{"formula": "CdCu₂GeS₂Te₂", "sg": "#1", "xc": "r2SCAN", "enthalpy of formation [eV per atom]": -0.31}
{"formula": "AlB₂", "sg": "#191", "xc": "PBEsol+SOC", "theoretical Eg [eV]": 0.00}
{"formula": "SnPbSSe", "sg": "#25", "xc": "LDA", "remark": "doubtful: it includes the strain energy of another functional's geometry", "enthalpy of formation [eV per atom]": -0.50}
{"formula": "Al₃Ga₂InAs₆", "sg": "#156", "xc": "HSE06", "theoretical Eg [eV]": 1.13}
{"formula": "Co3Ga", "sg": "Pm-3m", "case": "+2% biaxial strain in the (001) plane", "xc": "SevenNet-l3i5 (machine-learned potential)", "V/N [A^3/atom]": 11.7}
{"formula": "Sn₃Ta₂S₆Se₄", "sg": "#156", "case": "at 1 GPa", "xc": "PBEsol", "theoretical Eg [eV]": 0.00}
{"formula": "Ag₅Si", "sg": "#38", "xc": "vdW-DF", "remark": "doubtful: it includes the strain energy of another functional's geometry", "enthalpy of formation [eV per atom]": 0.22}
{"formula": "Cu₃ScP₂", "sg": "#164", "xc": "rev-vdW-DF2", "theoretical Eg [eV]": 0.00}
{"formula": "zinc-blende HgS", "xc": "ωB97X", "theoretical direct band gap [eV]": 4.573, "measured": "HgS (F-43m): optical gap = 0.54 eV (film, absorption edge from transmission and reflection)"}
{"formula": "ZnCoNb₂", "sg": "#123", "xc": "HSE06", "remark": "doubtful: the reference from which the result counts may be unsound", "enthalpy of formation [eV per atom]": 0.11}
{"formula": "AlGa₃Se₃S", "sg": "#156", "case": "at 1.5 GPa", "xc": "rev-vdW-DF2", "optical transition energy (median) [eV]": 4.695}
{"formula": "AuIr₃", "sg": "#166", "xc": "RPA@r2SCAN", "energy relative to the I4/mmm phase [meV/atom]": -166.0}
{"formula": "GaCd₂CuS₄", "sg": "#121", "case": "-1.5% uniaxial strain along [001], other dimensions held", "xc": "GLLB-SC", "theoretical Eg [eV]": 2.09}
{"formula": "C₅H₄N₂Se₂", "sg": "#11", "xc": "HSE06+D3(BJ)", "enthalpy of formation [eV per atom]": 0.13}
{"formula": "InBi₃Te₆", "sg": "#160", "xc": "HSE06+D3(BJ)", "theoretical Eg [eV]": 0.50}
{"formula": "PtCu3", "sg": "Pm-3m", "case": "+1.5% uniaxial strain along [110]", "xc": "r2SCAN+SOC", "density of states within about 0.2 eV of the Fermi energy [states/eV per atom]": 0.457}
{"formula": "ZnCu₂SiS₃Te", "sg": "#9", "xc": "B1WC", "remark": "doubtful: it includes the strain energy of another functional's geometry", "relative energy vs. the Cm ordering with 50% heteroatomic pairs [meV/atom]": 23.47}
{"formula": "A15 PtNb₃", "sg": "#223", "case": "-2% biaxial strain in the (110) plane", "xc": "PBEsol", "density of states within about 0.2 eV of the Fermi energy [states/eV per atom]": 1.200, "energy relative to the unstrained structure [meV/atom]": 14.82, "average of the two in-plane principal stresses (tension taken as positive) [GPa]": -7.338}
{"formula": "MgSnS2", "sg": "Pmmm", "xc": "PET-OMat-S (machine-learned potential)", "V/N [A^3/atom]": 21.6}
{"formula": "Al₄CuNi", "sg": "#156", "case": "-1% biaxial strain in the (10-10) plane", "xc": "r2SCAN", "density of states within about 0.2 eV of the Fermi energy [states/eV per atom]": 0.306, "average of the two in-plane principal stresses (tension taken as positive) [GPa]": -2.272}
{"formula": "Zn₄PbMgTe₆", "sg": "#156", "xc": "LDA+SOC", "remark": "doubtful: it includes the strain energy of another functional's geometry", "enthalpy of formation [eV per atom]": -0.34}
{"formula": "Sr₂SH₂", "sg": "#164", "case": "+6.75% shear strain between [1-100] and [0001]", "xc": "HSE06", "theoretical Eg [eV]": 2.77}
{"formula": "Sn₂Cu₃Pd₄", "sg": "#12", "case": "+2% biaxial strain in the (100) plane", "xc": "PBEsol", "density of states within about 0.2 eV of the Fermi energy [states/eV per atom]": 0.291, "average of the two in-plane principal stresses (tension taken as positive) [GPa]": 4.574}
{"formula": "VW₃Se₈", "sg": "#187", "case": "-0.8% biaxial strain in the (10-10) plane", "xc": "HSE06+D3(BJ)", "largest local magnetic moment (spin contribution) [Bohr magnetons]": 1.258}
{"formula": "CaLa3Pt2Si2", "sg": "P1", "xc": "BLYP", "density of states within about 0.4 eV of the Fermi energy [states/eV per atom]": 0.777}
{"formula": "SnBaS₃", "sg": "#63", "xc": "HSE06", "average electron effective mass [m_e]": 0.20}
{"formula": "ULi₆O₆", "sg": "#166", "case": "+3% uniaxial strain along [1-100]", "xc": "r2SCAN", "εs": 6.8}
{"formula": "CuLaGe", "sg": "#187", "xc": "vdW-DF3-opt1", "lowest zone-centre optic mode frequency (negative when imaginary) [1/cm]": 95.58}
{"formula": "Ni₇Fe₃", "sg": "#12", "case": "+3% biaxial strain in the (001) plane", "xc": "r2SCAN", "cell length a [angstrom]": 13.15, "unit cell dimension b [angstrom]": 3.640, "unit-cell parameter c [angstrom]": 4.897, "density ρ [g/cc]": 8.460, "mean NN distance [angstrom]": 2.440, "shortest bond length from Fe to its first coordination sphere [angstrom]": 2.433}
{"formula": "In₃AgAu₂Y₂Ca", "sg": "#46", "xc": "HSE06", "remark": "doubtful: it includes the strain energy of another functional's geometry", "ΔE relative to the Amm2 configuration [meV/atom]": -5.474}
{"formula": "VZr₂S₂Se₄", "sg": "#156", "xc": "rev-vdW-DF2", "remark": "doubtful: it includes the strain energy of another functional's geometry", "enthalpy of formation [eV per atom]": -1.22}
{"formula": "Ti2Mn2VNiAl2", "sg": "P-4m2", "xc": "PET-OMat-S (machine-learned potential)", "remark": "doubtful: it relaxed to a cell whose proportions differ from the given one's by over 8%", "lowest zone-centre optic mode frequency (negative when imaginary) [1/cm]": 131.7}